DFT results

PBEsol+D3(BJ) predicts that Sn (Ia-3) has a density of states within about 0.2 eV of the Fermi level of 0.299 states/eV per atom.
PBEsol gives CsAu (caesium auride) (Pm-3m, no. 221) a mean electron effective mass of 0.19 electron masses.
PBEsol gives NaVO2 (C2/m) a density of states within about 0.4 eV of the Fermi level of 0.553 states/eV per atom and a largest spin moment on one atom of 1.216 μB. Experimentally, it has an ordered moment of 0.98 μB (powder, for V).
BLYP predicts that H2KLiS2 (P-4m2, no. 115) has a computed smallest direct gap of 3.213 eV.
GFN1-xTB (tight binding) predicts that GeSiSn2 (Pmm2, no. 25) (+2% (001) biaxial strain, out-of-plane dimension fixed) has a lowest optical phonon at the zone centre (negative if imaginary) of 36.96 cm⁻¹.
PBEsol gives a sheet of HfPbSe2Te2 a computed band gap of 0.00 eV.
PBE+U gives Mn3B2TiO8 (Pmc21) a largest spin moment on one atom of 4.630 μB.
PBEsol gives CuF4In (C2/m, no. 12) (-2.4% (001) biaxial strain, out-of-plane dimension fixed) a mean in-plane stress, positive in tension of -2.867 GPa.